Simulation summary

At the rVV10 level, C8H8N4O2 in P21/c (external pressure of 1.5 GPa) shows a cell volume per atom of 8.2 A^3/atom. In experiments on C8H8N4O2 (P21/c) at ambient pressure, the volume is 8.95 Å³/atom (100 K, diffraction).

At the PBEsol+DMFT level, Fe3CoPdIr in P3m1 shows a largest screened d-shell local moment in the paramagnetic phase of 2.417 μ_B and an instantaneous d-shell moment (maximum over sites) of 2.697 μ_B.

At the SCAN+rVV10 level, MnFeGe in Pmmn (+0.8% (001) biaxial strain) shows a mean density of states in a window of roughly ±0.2 eV centred on E_F of 0.417 states/eV per atom, a spin polarization near E_F of -35.38 % and a maximum atom-resolved spin moment of 3.157 μ_B.

At the HSE06 level, MAX-phase Nb2GaC (+0.8% axial strain in the [11-20] direction) shows a calculated energy band gap of 0.00 eV.